Computed values

| Formula | measured | Theory | V/N [Å^3/atom] |
|---|---|---|---|
| rock-salt sodium fluoride | volume = 12.49 Å³/atom (341 K, diffraction) | revPBE+D3(BJ) | 12.6 |